Calculated properties

Formula & Symmetry & System & experiment & Functional & Remark & Result \\
\hline
Ga4AlIn3As8 & R3m & - & - & PBE & - & theoretical band gap 0.0 eV \\
HfSeO & - & sheet, +1% biaxial strain in its plane & - & PBEsol & doubtful & energy relative to the unstrained cell 3.084 meV/atom \\
KBiTi2O6 & Amm2 & - & - & PBEsol & doubtful & mean electron effective mass 1.38 electron masses \\
rhombohedral KNbO3 & R3m & - & - & GLLB-SC & - & theoretical band gap 4.6 eV \\
NaSb & Fm-3m & - & - & PBE+D3(BJ) & - & density of states within about 0.2 eV of the Fermi level 1.036 states/eV per atom; mean Fermi velocity 5.365 10⁵ m/s \\
SiGe5P8 & Pm & - & - & LAK & doubtful: the gap is so narrow that the bands may be inverted & hole mass (harmonic mean over directions) 0.655 m_e \\
NbFeC & Pmma & - & - & PBE & - & lattice constant a 10.71 Å; lattice constant b 3.025 Å; lattice constant c 6.018 Å \\
Mo3SnSe8 & P-6m2 & - & - & LDA & - & density of states within about 0.4 eV of the Fermi level 0.179 states/eV per atom \\
wurtzite aluminum antimonide & - & biaxially strained by +2% in the (10-10) plane, cell otherwise fixed & unstrained AlSb (zincblende, F-43m): band gap = 1.6 eV (0 K) & HSE06@PBE & - & theoretical band gap 1.4 eV \\
platinum monogermanide & P213 & - & PtGe (Pnma): volume = 16.08 Å³/atom (diffraction) & PBEsol & - & volume 16 Å³ per atom \\
GeSb2Se4 & - & nanosheet & - & PBE & doubtful & electron affinity 5.6 eV \\
phenacite-type germanium nitride & - & - & a = 8.032, c = 3.078 Å (β); Ge3N4 (rhombohedral, R-3): density = 5.25 g/cm³ (pycnometry) & PBEsol & - & density 5.258 g/cm³; mean distance to the nearest neighbour 1.836 Å; lattice constant a 8.051 Å; lattice constant c 3.082 Å; mean distance from the Ge site to its 4 nearest neighbours 1.840 Å \\
Zr3HfO8 & Amm2 & -2% uniaxial strain along [100] & - & PBE & - & hole mass (harmonic mean over directions) 1.287 m_e; energy relative to the unstrained cell 3.170 meV/atom; uniaxial stress, positive in tension -4.309 GPa \\
NiO & Fm-3m & +1.5% biaxial strain in the (001) plane & - & HSE06 & not the ground state & net magnetic moment 1.0 μB per atom \\
NaRb3H4 & C2 & - & - & r2SCAN & - & mean electron effective mass 0.53 electron masses \\
In5P2As3 & Cm & - & - & PET-OMat-S (machine-learned potential) & - & shear modulus (Hill average) 27.81 GPa; Young's modulus (Hill average) 70.79 GPa \\